Q: What does PBE+D3(BJ) give for AlB5N6 [P3m1]?
A: The calculated band gap is 0.00 eV.

Q: What does GLLB-SC give for Zr2GeSiO8 [I-4] (+3% biaxial strain in the (110) plane)?
A: The calculated minimum direct band gap is 6.732 eV.

Q: What does SevenNet-0 (machine-learned potential) give for CoPtNi₂ [Pmm2, orthorhombic]?
A: The Hill shear modulus is 70.07 GPa, the Young's modulus (Voigt–Reuss–Hill average) is 190.6 GPa, the Poisson's ratio (Hill) is 0.360, the polycrystalline longitudinal elastic wave velocity vl is 5.022 km s⁻¹, the vt (polycrystal) is 2.350 km s⁻¹ and the elastic Debye temperature θD is 342.6 K.

Task: estimate the DFT (PBEsol) result for Ge₃Si [P6̄m2, hexagonal].
Answer: calculated band gap 0.19 eV

Q: What does DFT (r2SCAN) give for Cs₂PbSnBr₆ [Fm3̄m, cubic] (+1.6% strain along [001], no Poisson relaxation)?
A: The calculated band gap is 1.31 eV.

Task: estimate the DFT (PBEsol) result for cubic perovskite KMgF₃ ((001) in-plane biaxial strain of +2%).
Answer: volume per atom 13.0 A^3/atom
In experiments on unstrained KMgF3 (Pm-3m), the volume is 12.70 Å³/atom (diffraction).

Q: What does GFN1-xTB (tight binding) give for SiGe₇ [P4̄3m, cubic]?
A: The estimated Vickers hardness (empirical correlation) is 5.118 GPa, the polycrystalline longitudinal elastic wave velocity vl is 4.991 km s⁻¹, the vt (polycrystal) is 2.702 km s⁻¹ and the elastic Debye temperature θD is 311.3 K.

Task: estimate the LDA+SOC result for Mo₃ReS₈ [Pm, monoclinic] ((001) in-plane biaxial strain of +1.6%).
Answer: calculated band gap 0.00 eV

Q: What does DFT (PBEsol) give for Hf2TiVO8 [C2/m] (-2.4% biaxial strain in the (001) plane, other dimensions held)?
A: The net magnetization is 0.08 μ_B/atom.

Q: What does DFT (LDA) give for MnZn₂O₃ [Cm, monoclinic] (fixed CoZn₂O₃ cell)?
A: The highest spin magnetic moment among all atomic sites is 4.192 μB.

Task: estimate the DFT (PBE) result for CeCrAsS [P4/nmm] (remark: doubtful: it includes the strain energy of another functional's geometry).
Answer: ΔEf -0.96 eV per atom

Task: estimate the DFT (LDA) result for Pb₂HgH₆ [I4/mmm, tetragonal].
Answer: volume per atom 11.8 A^3/atom

Q: What does r2SCAN+D4 give for Ag₃AsSe₃ [R3c, rhombohedral] (under biaxial strain of -3% in the (0001) plane, other dimensions fixed)?
A: The electron effective mass m* is 0.33 mₑ.

Q: What does MACE-MPA-0 (machine-learned potential) give for RhCo [R3̄m, rhombohedral] (3 GPa)?
A: The volume per atom is 12.8 A^3/atom.

Task: estimate the DFT (PBEsol) result for Na₆ZnS₄ [P6₃mc, hexagonal].
Answer: calculated minimum direct band gap 2.128 eV
In experiments on it, the band gap is 3.47 eV (diffuse reflectance).

Q: What does vdW-DF-cx give for RuCu₂Al₆ [I4/mmm, tetragonal] (1.5 GPa)?
A: The density of electronic states g(E) within roughly 0.2 eV on either side of the Fermi level is 0.430 states/eV per atom.